DFT results

We ran rMS-RPBEl on TlCuTe2 (space group I-42d, No. 122) (biaxially strained by -0.5% in the (001) plane) and found that its density of states within about 0.2 eV of the Fermi level is 0.106 states/eV per atom.

We ran DFT-PBEsol on CuAu2Mo (space group P4/mmm, No. 123) and found that its density of states within about 0.2 eV of the Fermi level is 0.659 states/eV per atom, its shear modulus (Hill average) is 61.68 GPa, its Young's modulus (Hill average) is 168.0 GPa, its elastic constant C11 is 275.6 GPa, its elastic constant C12 is 159.2 GPa and its elastic constant C13 is 181.3 GPa.

We ran r2SCAN+rVV10 on MnMo3 (space group Cmmm, No. 65) and found that its density of states within about 0.2 eV of the Fermi level is 0.776 states/eV per atom, its mean Fermi velocity is 4.676 10⁵ m/s, its spin polarisation near the Fermi level is -5.30 % and its largest spin moment on one atom is 3.103 μB.

We ran DFT (LDA) on Hf2Ge (space group I4/mcm, No. 140) (under uniaxial strain of -1% in the [110] direction) and found that its density of states within about 0.2 eV of the Fermi level is 0.410 states/eV per atom, its energy relative to the unstrained cell is 1.357 meV/atom and its uniaxial stress, positive in tension is -2.293 GPa.

When Zn2CuZr3 (space group P4/mmm, No. 123) is calculated with HISS, the density of states within about 0.2 eV of the Fermi level is 0.693 states/eV per atom.

When RuKCs2H6 (space group Fm-3m, No. 225) is calculated with DFT (LDA), the density of states within about 0.2 eV of the Fermi level is 0.741 states/eV per atom, the spin polarisation near the Fermi level is -99.97 %, the shear modulus (Hill average) is 14.85 GPa, the Young's modulus (Hill average) is 37.61 GPa, the elastic constant C11 is 44.32 GPa and the elastic constant C12 is 18.03 GPa.

When CrMo2VO6 (space group R3, No. 146) is calculated with rMS-RPBEl, the density of states within about 0.2 eV of the Fermi level is 0.454 states/eV per atom.

We ran r2SCAN+rVV10 on Sc2WB6 (space group P6/mmm) and found that its density of states within about 0.2 eV of the Fermi level is 0.114 states/eV per atom.

When Al6NbTi (space group C2/m, No. 12) is calculated with TM, the density of states within about 0.2 eV of the Fermi level is 0.330 states/eV per atom.

We ran optB86b-vdW on ThCr2Si2-type Rh2BaAs2 (space group I4/mmm, No. 139) and found that its density of states within about 0.2 eV of the Fermi level is 0.665 states/eV per atom.

When IrCrTe (space group Cmcm, No. 63) ([010]–[001] shear strain: +1.2%) is calculated with r2SCAN+D3(BJ), the density of states within about 0.2 eV of the Fermi level is 0.351 states/eV per atom, the energy relative to the unstrained cell is 0.282 meV/atom and the shear stress is 0.379 GPa.

When Mg4CaGe3 (space group P4/mmm, No. 123) is calculated with SCAN, the density of states within about 0.2 eV of the Fermi level is 0.169 states/eV per atom.

We ran DFT-HSE06 on Ni3PdSi4 (space group Amm2, No. 38) and found that its density of states within about 0.2 eV of the Fermi level is 0.199 states/eV per atom.

When GaNi4Zr (space group F-43m, No. 216) is calculated with DFT-PBEsol, the density of states within about 0.2 eV of the Fermi level is 0.837 states/eV per atom, the shear modulus (Hill average) is 67.28 GPa, the Young's modulus (Hill average) is 180.7 GPa, the elastic constant C11 is 259.4 GPa, the elastic constant C12 is 158.2 GPa and the elastic constant C44 is 81.41 GPa.

When iron monoaluminide (FeAl) (space group Imma, No. 74) (6 GPa) is calculated with DFT-r2SCAN (remark: doubtful: the cells may differ in a second way, such as a distortion that only some of them made, so their differences needn't come from the stated change), the density of states within about 0.2 eV of the Fermi level is 0.686 states/eV per atom, the mean Fermi velocity is 3.456 10⁵ m/s, the spin polarisation near the Fermi level is -56.15 % and the largest spin moment on one atom is 2.309 μB. In experiments on FeAl (Pm-3m) at ambient pressure, the ordered moment is 0 μB (for Fe).

We ran r2SCAN+rVV10 on Ni2PtPdGeSi (space group P4mm, No. 99) (under uniaxial strain of -2.4% in the [110] direction) and found that its density of states within about 0.2 eV of the Fermi level is 0.173 states/eV per atom, its energy relative to the unstrained cell is 6.180 meV/atom and its uniaxial stress, positive in tension is -6.566 GPa.